Simulation summary

| formula | symmetry | case | method | remark | result | observed |
|---|---|---|---|---|---|---|
| tetragonal Mn₂IrCo₂PdGa₂ | P4mm | - | r2SCAN | - | volume per atom 13.3 A^3/atom | - |
| monoclinic Sc₃BiTe₅Se | P2₁/m | - | HSE06 | - | calculated minimum direct band gap 1.054 eV | - |
| tetragonal TiV₂CN₂ | I4/mmm | - | PET-OMat-S (machine-learned potential) | - | volume per atom 9.2 A^3/atom | - |
| monoclinic GaAl₃As₂P₂ | Pm | - | GFN1-xTB (tight binding) | - | volume per atom 21.8 A^3/atom | - |
| monoclinic Zr₄CoSe₈ | C2/m | - | PBEsol | - | density of states within about 0.4 eV of the Fermi energy 0.372 states/eV per atom; spin polarisation of the electronic states near the Fermi level -21.10 %; maximum spin magnetic moment on a single atom 1.352 μB | - |
| C6H8I2N2Ni | P2/c | - | SOGGA | doubtful | harmonic mean of the directional hole effective masses 3.696 m_e | - |
| tetragonal Pd₉NiAg₂ | P4/mmm | -1% (001) biaxial strain | EAM (force field) | - | energy relative to the unstrained structure 1.293 meV/atom; mean in-plane stress σ_∥ (positive = tensile) -1.448 GPa | - |
| orthorhombic Co₄Pd₃Ni | Immm | - | SCAN+rVV10 | - | density of states within about 0.2 eV of the Fermi energy 0.644 states/eV per atom; spin polarisation of the electronic states near the Fermi level -67.41 %; maximum spin magnetic moment on a single atom 2.049 μB | - |
| triclinic Zn₄Cd₆SeSTe₈ | P1 | -0.5% (001) biaxial strain | mBJ | - | calculated energy band gap 1.86 eV | - |
| CsNaMnH6 | F-43m | - | WC | - | net magnetic moment μ 0.33 μB per atom | - |
| monoclinic PbZn₄S₃Se₂ | C2/m | - | PET-OMAD-S (machine-learned potential) | - | lowest ω_opt(Γ) (< 0 if imaginary) -44.81 cm-1 | - |
| Y2PtZnO6 | R-3 | - | MACE-MPA-0 (machine-learned potential) | - | G_VRH 40.14 GPa; Hill Young's modulus E_H 107.6 GPa; single-crystal elastic constant C11 230.3 GPa; single-crystal elastic constant C12 136.7 GPa; single-crystal elastic constant C13 72.22 GPa; single-crystal elastic constant C33 108.7 GPa | - |
| Co2Ge | P-62m | - | LDA | - | density of states within about 0.2 eV of the Fermi energy 1.522 states/eV per atom; spin polarisation of the electronic states near the Fermi level -60.59 %; maximum spin magnetic moment on a single atom 0.926 μB | - |
| cubic ZrRhCuIn | F-43m | - | TPSS | - | density of states within about 0.2 eV of the Fermi energy 0.736 states/eV per atom; average v_F 3.502 10⁵ m/s | - |
| V2Pt2S6TeSe | Cm | - | HSE06 | - | net magnetic moment μ 0.21 μB per atom | - |
| rhombohedral In₃ScO₆ | R-3 | with the lattice vectors of Y₃ScO₆ | MACE-MPA-0 (machine-learned potential) | - | bulk modulus B_0 93 GPa | - |
| Sr2PtAuGa12 | I4/mmm | - | r2SCAN | - | volume per atom 19.7 A^3/atom | - |
| TaMoN | P4/nmm | +2% uniaxial strain along [001] | HSE06 | - | density of states within about 0.2 eV of the Fermi energy 0.182 states/eV per atom | - |
| Mg2Ge2P3As | C2 | - | PBEsol | - | harmonic mean of the directional hole effective masses 0.241 m_e; G_VRH 28.78 GPa; Hill Young's modulus E_H 75.28 GPa; Poisson's ratio from the Hill-averaged bulk and shear moduli 0.308; longitudinal acoustic velocity (polycrystalline average) 5.581 km s⁻¹ | - |
| Fe2Pt5Ni3 | C2/m | +2% uniaxial strain along [010], other dimensions held | PBEsol | - | average distance from each atom to its closest neighbor 2.618 angstrom; minimum first-shell coordination distance d_min of Ni 2.609 angstrom; largest Ni–ligand distance in the first coordination shell 2.777 angstrom | - |
| rocksalt silver chloride | Fm-3m | - | PBEsol | without LO-TO splitting | highest Γ-point phonon frequency 117 cm-1 | highest zone-centre phonon 105 cm⁻¹ (290 K, far-infrared reflection) |
| cubic xenon | Im-3m | under +3.6% shear between [001] and [110] | rVV10 | - | effective mass of electrons 0.36 m_e | - |
| rhombohedral LiVSe₂ | R3m | +1.5% biaxial (0001) strain at constant perpendicular cell length | HSE06 | - | average distance from each atom to its closest neighbor 2.536 angstrom; minimum first-shell coordination distance d_min of V 2.500 angstrom; largest V–ligand distance in the first coordination shell 2.506 angstrom | - |
| Ti4MnPd3 | P4/mmm | - | MACE-MPA-0 (machine-learned potential) | - | E_form -0.51 eV atom⁻¹ | - |
| delafossite copper gallium oxide | - | under +1.12% shear between [1-100] and [0001] | PBEsol | doubtful | harmonic mean of the directional hole effective masses 1.542 m_e | - |
| orthorhombic Cs₂CdClI₃ | Immm | - | r2SCAN | - | E_form -1.58 eV atom⁻¹ | - |
| monoclinic WAlS₄ | C2/m | - | r2SCAN | - | density 4.945 g/cm³; average distance from each atom to its closest neighbor 2.316 angstrom; cell length a 11.11 angstrom; lattice parameter b 6.769 angstrom; unit cell dimension c 6.104 angstrom; angle β between the conventional lattice vectors a and c 97.32 ° | - |
| orthorhombic silver thiophosphate | Pmn2₁ | -3.6% [010] uniaxial strain | PBEsol+D3 | doubtful | harmonic mean of the directional hole effective masses 0.778 m_e | - |
| CoAg3 | Pm-3m | - | HSE06 | - | E_form 0.07 eV atom⁻¹ | - |
| rhombohedral CaZnPH | R-3m | - | MACE-MPA-0+D3(BJ) (machine-learned potential) | - | single-crystal elastic constant C44 52.51 GPa; Poisson's ratio from the Hill-averaged bulk and shear moduli 0.199; longitudinal acoustic velocity (polycrystalline average) 6.129 km s⁻¹; S-wave velocity of the polycrystalline material 3.756 km s⁻¹; Debye temperature Θ_D from the average sound velocity 488.1 K | - |
| hexagonal IrNi₁₁ | P-62m | - | PBEsol | - | density of states within about 0.4 eV of the Fermi energy 1.535 states/eV per atom; spin polarisation of the electronic states near the Fermi level -60.19 %; maximum spin magnetic moment on a single atom 0.733 μB | - |
| monoclinic C₂H₆Cd | P2₁/c | - | optPBE-vdW | - | volume per atom 11.1 A^3/atom | volume 11.16 Å³/atom (150 K, diffraction) |